Calculated properties

davemaoite (CaSiO3) (space group Pm-3m) by r2SCAN => V/N 9.1 A^3/atom [expt.: CaSiO3 (P-1): volume = 13.26 Å³/atom (diffraction)]
NbZrTa2Ge2 (space group I4mm) by r2SCAN+SOC => V/N 17.9 A^3/atom
Cu2Ga2Se3S (space group C2), P = 4 GPa by PBEsol => V/N 19.7 A^3/atom
ordered CaGe0.5Si0.5 (space group Amm2) by SCAN => V/N 24.1 A^3/atom
Ca2LaInN (space group P4/mmm) by HSE06 => V/N 25.3 A^3/atom
AuCd-type NbPt, ε_[001] = -1.6%, uniaxial by r2SCAN+D3(BJ) => V/N 15.9 A^3/atom
Mg6Ga3Si2Ge (space group C2), -2.4% (001) biaxial strain by PBEsol => V/N 18.7 A^3/atom
SrScAs (space group P4/nmm) by LDA => V/N 26.4 A^3/atom